DFT results

Hf2TaNbN4 in P-6m2, P-6m2 order with 20% unlike pairs; DFT-PBEsol; formation energy: -1.6 eV/atom
In6N2As3Sb in P3m1; PET-MAD-S 1.6 (machine-learned potential); formation energy: 0.0 eV/atom
BaK3Se2Cl in P4/mmm; rev-vdW-DF2; formation energy: -1.6 eV/atom
Zr2Ni2GeSi3 in Pm; SevenNet-l3i5 (machine-learned potential) (remark: doubtful: it relaxed to a cell whose proportions differ from the given one's by over 8%); formation energy: -0.5 eV/atom
MoTiCSi in R3m; DFT-r2SCAN; formation energy: -0.4 eV/atom
Zr4S3Se3Te2 in Pm; PET-OMat-S (machine-learned potential) (remark: doubtful: it includes the strain energy of another functional's geometry); formation energy: -1.3 eV/atom
Sb2O5 in Cmmm; MACE-MPA-0 (machine-learned potential); formation energy: -1.4 eV/atom [observed: Sb2O5 (C2/c): formation enthalpy = -971.9 kJ/mol (298 K, Barin thermochemical tables)]
Ta2HfC3 in C2/m; DFT-PBEsol (remark: doubtful: it includes the strain energy of another functional's geometry); formation energy: -0.9 eV/atom
TiSi3O8 in R3m; DFT-PBEsol; formation energy: -2.9 eV/atom
Al5PAs4 in Cm; DFT-PBEsol; formation energy: -0.5 eV/atom
NbHfCaRbO6 in F-43m; DFT (LDA); formation energy: -3.3 eV/atom
Pt2Ir2GeSi3 in Pm; DFT-PBEsol; formation energy: -0.7 eV/atom